PBE0@PBE run on KLiH2Se2 (space group P-4m2) finished: computed band gap = 4.05 eV
WC run on Y5Sb3 (space group P63/mcm) (remark: doubtful: it includes the strain energy of another functional's geometry) finished: formation energy = -1.04 eV per atom [lab value: formation enthalpy -1.151 eV/atom (powder, high-temperature direct synthesis calorimetry)]
DFT (LDA) run on ordered InP0.5As0.5 (space group P-4m2) finished: lattice constant a = 4.197 Å, lattice constant c = 5.930 Å, density = 5.335 g/cm³, mean distance to the nearest neighbour = 2.556 Å, shortest distance from In to its first shell of neighbours = 2.542 Å, longest distance from In to its first shell of neighbours = 2.597 Å
DFT (PBEsol) run on cubic fluorite SnO2 finished: formation energy = -1.48 eV per atom [lab value: SnO2 (tetragonal, P42/mnm): formation enthalpy -580.7 kJ/mol (298 K)]
HSE06@PBE run on Ga6AsN5 (space group P31m), (0001)-plane biaxial strain: -0.8% finished: computed smallest direct gap = 1.843 eV
DFT (LDA) run on NiPt (space group R-3m), ε_biax = +2% in the (0001) plane, all other strains zero finished: net magnetic moment = 0.50 μB per atom [lab value: unstrained NiPt (disordered, Fm-3m): saturation moment per atom 0.25 μB (disordered, vibrating sample magnetometer)]
DFT (PBEsol) run on Sn7C (space group P-43m) finished: density = 5.978 g/cm³, mean distance to the nearest neighbour = 2.488 Å, lattice constant a = 6.164 Å, mean distance from the Sn site to its first shell of neighbours = 2.686 Å
AM05 run on InTe (space group C2/m) (remark: doubtful: the gap is so narrow that the bands may be crossed or inverted) finished: computed band gap = 0.03 eV [lab value: InTe (tetragonal TlSe-type, I4/mcm): band gap 0.4 eV (77 K, scanning tunnelling spectroscopy)]